Formula	Symmetry	System	Method	Remark	Result	experiment
iron palladium (FePd)	P6$_{3}$/mmc	-	MACE-MPA-0 (machine-learned potential)	-	G$_{H}$ 62.67 GPa; Hill Young's modulus E$_{H}$ 166.8 GPa; single-crystal elastic constant C11 253.0 GPa; single-crystal elastic constant C12 142.6 GPa; single-crystal elastic constant C13 93.57 GPa; single-crystal elastic constant C33 316.3 GPa	-
Zr3SiO8	P2/m	-	DFT-PBEsol	-	cell volume per atom 11.5 Å³ per atom	-
CoZnAl	F$\bar{4}$3m	-	DFT-PBEsol	-	enthalpy of formation -0.01 eV per atom	-
Sr$_{2}$TiIrO$_{6}$	P4/mbm	-	DFT-r2SCAN	doubtful: it includes the strain energy of another functional's geometry	energy relative to the ordered I4/m structure 12.00 meV per atom	-
orthorhombic Ga2InAlP3As	Imm2	-	HSE06@PBE	-	computed E$_{g}$ 1.60 eV	-
InGa$_{3}$Al$_{3}$N$_{7}$	Cm	-	PET-OMAD-S (machine-learned potential)	without LO-TO splitting	highest optical phonon frequency at Γ 746 cm^-1	-
Ba$_{2}$ScTaO$_{6}$	P4/mmm	-	PET-OMat-S (machine-learned potential)	-	cell volume per atom 14.4 Å³ per atom	-
WVS2Se2	-	2D sheet, +4% uniaxial strain in its plane, at right angles to a shortest lattice vector, other dimensions held	DFT-PBE	doubtful	work function φ 5.84 eV	-
Ga3AlN4	Cm	+3% uniaxial strain along [001]	GFN1-xTB (tight binding)	-	cell volume per atom 13.0 Å³ per atom	-
IrCoAl2	P4/mmm	-	WC	-	net magnetic moment μ 0.05 μB/atom	-
HfZrO4	Pc	-0.5% biaxial strain in the (010) plane	SevenNet-l3i5 (machine-learned potential)	-	cell volume per atom 11.9 Å³ per atom	-
Hg$_{3}$STe$_{2}$	P3m1	uniaxially strained by +1.5% along [0001]	MS2	-	computed E$_{g}$ 0.00 eV	-
MgMn5S3Se3	P3m1	-	DFT-PBE	doubtful: the gap is so narrow that the bands may be crossed or inverted	computed E$_{g}$ 0.11 eV	-
KBiHf$_{2}$O$_{6}$	Amm2	-	DFT-PBE	-	enthalpy of formation -2.71 eV per atom	-
MgZnO2	P3m1	at 2.5 GPa	DFT-PBEsol	-	computed direct band gap 1.738 eV	MgZnO2 (alloy, P63mc): band gap 4.5 eV (film)
Bi2YScO6	P3m1	-	SevenNet-l3i5 (machine-learned potential)	-	cell volume per atom 14.2 Å³ per atom	-